First-principles data

orthorhombic Hf3Pd4Si4 [Immm, #71] was studied in HSE12, where its atomic volume equals 15.8 A^3/atom.
orthorhombic Ge6MoTi2 [C222, #21] (+0.5% biaxial strain in the (001) plane) was studied in r²SCAN+SOC, where its atomic volume equals 15.6 A^3/atom.
Within PET-OMat-S (machine-learned potential), hexagonal Lu2N [P6_3mc, #186] is found to have an atomic volume of 19.1 A^3/atom.
rhombohedral sodium bismuth disulfide [R3m, #160] was studied in WC, where its atomic volume equals 24.0 A^3/atom.
monoclinic Al2HfTi2Zn2 [C2/m, #12] (+2.25% biaxial strain in the (001) plane) was studied in DFT-PBEsol, where its atomic volume equals 16.4 A^3/atom.
hexagonal Ag4CSSr [P-6m2, #187] was studied in MACE-MPA-0 (machine-learned potential), where its atomic volume equals 21.6 A^3/atom.
monoclinic C5H5F3Zr [P2_1/m, #11] (at 1.5 GPa) was studied in rVV10, where its atomic volume equals 10.4 A^3/atom.
Within r²SCAN+D3(BJ), AgTe2O5 [C2/c] is found to have an atomic volume of 14.9 A^3/atom.
InGa4AlN6 [P3] was studied in DFT-PBEsol, where its atomic volume equals 11.8 A^3/atom.
Within HSEsol, monoclinic O3Pt5S5 [Cm, #8] is found to have an atomic volume of 17.1 A^3/atom.
monoclinic Al3Ga2N4P2Sc [Cm, #8] was studied in DFT-PBEsol, where its atomic volume equals 14.3 A^3/atom.
cubic Cu2H4KRb [F-43m, #216] was studied in DFT-PBEsol, where its atomic volume equals 13.9 A^3/atom.
tetragonal F2OSb2Sr2Ti2 [I4/mmm, #139] was studied in DFT-PBEsol, where its atomic volume equals 19.1 A^3/atom.
Within PET-OMat-S (machine-learned potential), monoclinic CoMn3Pt4 [C2/m, #12] (remark: not the ground state) is found to have an atomic volume of 14.5 A^3/atom.
Within hybrid DFT (HSE06), NaLiSc2S4 [P3m1] (at 4 GPa) is found to have an atomic volume of 18.1 A^3/atom.
As measured, C20H8N2S4 (P21) at ambient pressure has a volume of 12.16 Å³/atom (298 K, diffraction). Within r²SCAN+D3(BJ), monoclinic C20H8N2S4 [P2_1, #4] (at 3 GPa) is found to have an atomic volume of 10.3 A^3/atom.
Within DFT (LDA), Sc3Al [Pm-3m] is found to have an atomic volume of 20.1 A^3/atom.
Measurements on PbO2 (P42/mnm) find a volume of 13.87 Å³/atom (diffraction). tetragonal plumbic oxide [I4_1/amd, #141] was studied in DFT-PBEsol, where its atomic volume equals 16.2 A^3/atom.
LiMnSbO [Pmma] was studied in BEEF-vdW, where its atomic volume equals 16.8 A^3/atom.
Ti2Nb3Ru5 [P4/mmm] was studied in vdW-DF3-opt1, where its atomic volume equals 15.0 A^3/atom.
trigonal As2O6Ra [P-31m, #162] was studied in SOGGA, where its atomic volume equals 14.0 A^3/atom.
monoclinic CaCs2Cu2S4 [C2/m, #12] was studied in PET-OMAD-S (machine-learned potential), where its atomic volume equals 24.3 A^3/atom.
hexagonal Al3Ru [P6_3/mmc, #194] (+2% biaxial strain in the (11-20) plane) was studied in DFT-PBEsol, where its atomic volume equals 15.6 A^3/atom.
Experiment gives AuBiCa (F-43m) at ambient pressure a volume of 26.80 Å³/atom (diffraction). Within r²SCAN+D3(BJ)-ATM, hexagonal AuBiCa [P6_3/mmc, #194] (at 8 GPa) is found to have an atomic volume of 23.4 A^3/atom.
Measurements on GaLi2Rh (F-43m) find a volume of 13.72 Å³/atom (diffraction). cubic GaLi2Rh [F-43m, #216] was studied in rev-vdW-DF2, where its atomic volume equals 13.4 A^3/atom.
tetragonal BiGa4P3 [I-42m, #121] was studied in PET-OMAD-S (machine-learned potential), where its atomic volume equals 22.4 A^3/atom.
face-centered cubic krypton was studied in HSE06+D3, where its atomic volume equals 55.6 A^3/atom.
Within rev-vdW-DF2, rhombohedral S3ScSi [R-3, #148] is found to have an atomic volume of 21.1 A^3/atom.
Experiment gives Ni3Pu (R-3m) a volume of 14.64 Å³/atom (diffraction). Within DFT-PBEsol, cubic Ni3Pu [Pm-3m, #221] is found to have an atomic volume of 13.5 A^3/atom.
Within DFT (r2SCAN), monoclinic Ca3O6Ta [C2/m, #12] is found to have an atomic volume of 13.7 A^3/atom.
Within DFT-PBEsol, rhombohedral Cl4CuLi3 [R3m, #160] is found to have an atomic volume of 19.6 A^3/atom.
rhombohedral Ba3OS4Si [R3m, #160] (at 2 GPa) was studied in hybrid DFT (HSE06), where its atomic volume equals 26.8 A^3/atom.